DFT results

Crystal  Symmetry  Functional  Volume [Å³ per atom]  measured
B1 YN  -  r2SCAN  14.7  volume 14.50 Å³/atom (diffraction)
IrCoSi2  Pmc21  SevenNet-l3i5 (machine-learned potential)  13.0  -
cubic CsPbBr$_{3}$  #221  PBEsol  40.7  volume 40.45 Å³/atom (diffraction)
TaW  Cmmm  PBE  17.0  -
WMoS3Se  Cm  PBE+D3(BJ)  17.9  -
Ni3C  R-3c  PBEsol  9.5  -
Sr4Ca4Sn3Ge  Pm  PET-OMat-S (machine-learned potential)  34.3  -
BeCd2SSe2  Imm2  PET-OMat-S (machine-learned potential)  23.8  -
CdZnSSe  P3m1  MACE-MPA-0 (machine-learned potential)  24.9  -
CdHgZn$_{3}$S$_{5}$ (cadmium mercury zinc sulfide)  #160  PBEsol  21.5  -
ZnInGaTe$_{4}$ (zinc indium gallium telluride)  #82  PBEsol  31.1  -
CaH2O2  P-3m1  SevenNet-0+D3(BJ) (machine-learned potential)  10.6  volume 10.96 Å³/atom (diffraction)